Cd3(C4O4)2(OH)2 (C2/m): calculated and measured properties

### Volume
| source | value | notes |
|---|---|---|
| r²SCAN+rVV10 | 11.55 Å³/atom | calculated |
| measured | 11.71 Å³/atom | 291 K, diffraction |